DFT results

Calculations on Ba₄Sb₂Te [Pbam] with r2SCAN+rVV10 yield a volume of 45 A^3/atom.
Calculations on SrLi₄Sb₂ [R3̄m] with HSE06+D3 yield a volume of 21 A^3/atom.
Calculations on Al₂OsFeTa₂ [P2₁/m] with r2SCAN yield a volume of 15 A^3/atom.
Calculations on Al₂CuO₄H [R3̄m] with r2SCAN+U yield a volume of 9 A^3/atom.
With r2SCAN+rVV10, we obtain for Rh₂AgTe₄ [C2/m] a volume of 24 A^3/atom.
Calculations on hexagonal RbZnF3 [P63/mmc] with r2SCAN yield a volume of 14 A^3/atom. In the lab, it shows a volume of 14.50 Å³/atom (diffraction).
Calculations on HfY₁₀N₁₂ [Cm] with r2SCAN yield a volume of 14 A^3/atom.
With HSE06, we obtain for CuPtCa₂As₂ [P6̄m2] a volume of 21 A^3/atom.
Calculations on GaAgBa₂O₄ [P4/mmm] with r2SCAN yield a volume of 16 A^3/atom.
Calculations on MgLi₄O₃ [R3̄m] with r2SCAN yield a volume of 8 A^3/atom.
Calculations on BiCdMg₆ [P6̄m2] with PBEsol yield a volume of 24 A^3/atom.
Calculations on InSc₂S₄ [Fd3̄m] with r2SCAN yield a volume of 23 A^3/atom.
Calculations on ZnBeC₂N₄ [I4̄2d] with r2SCAN yield a volume of 11 A^3/atom.
With r2SCAN+rVV10, we obtain for BeB₂N₂ [R3̄m] a volume of 6 A^3/atom.
With r2SCAN+rVV10, we obtain for K2PtO2 [I4/mmm] a volume of 20 A^3/atom.
With r2SCAN+rVV10, we obtain for ZnRbP [P6₃/mmc] a volume of 26 A^3/atom.
Calculations on Zn₁₅Ni₁₃Al₂O₃₂H₂ [Cm] with r2SCAN+U yield a volume of 9 A^3/atom.
With r2SCAN, we obtain for Zr₂O₃I₂ [C2/m] a volume of 21 A^3/atom.
With r2SCAN, we obtain for MoTl₂O₆ [C2/c] a volume of 13 A^3/atom.
With r2SCAN, we obtain for Cu₁₁Ti₁₆P₁₆Te₈ [P3̄m1] a volume of 17 A^3/atom.
With r2SCAN, we obtain for CrGaK₃N₄ [Pnna] a volume of 17 A^3/atom.
With r2SCAN, we obtain for Ba5Ta8Te9 [Cmmm] a volume of 31 A^3/atom.
With r2SCAN, we obtain for Pt₂GeSb [Pmmn] a volume of 19 A^3/atom.
Calculations on CaSi₂ (calcium disilicide) [I4₁/amd] with r2SCAN yield a volume of 20 A^3/atom. As measured, CaSi2 (P-3m1) has a volume of 22.25 Å³/atom (diffraction).
Calculations on Ga₄Mg₂O₂S₅Cl₂ [P3̄m1] with r2SCAN+rVV10 yield a volume of 19 A^3/atom.
Calculations on Ir₃Ru₂Sb₅Te₅ [Pc] with r2SCAN+rVV10 yield a volume of 22 A^3/atom.
Calculations on V₄Ga₃NiO₁₆ [P1̄] with r2SCAN+U yield a volume of 11 A^3/atom.
Calculations on KTeOF₅ [P1] with r2SCAN+rVV10 yield a volume of 14 A^3/atom.
Calculations on SnAl₂MgO₆ [R3] with r2SCAN yield a volume of 10 A^3/atom.
With r2SCAN, we obtain for Ti₄ScN₄ [P3̄m1] a volume of 11 A^3/atom.
Calculations on NbCrInO₇ [P3̄] with r2SCAN+rVV10 yield a volume of 13 A^3/atom.
Calculations on La2Ta2O7Br2 [C2/m] with r2SCAN yield a volume of 17 A^3/atom.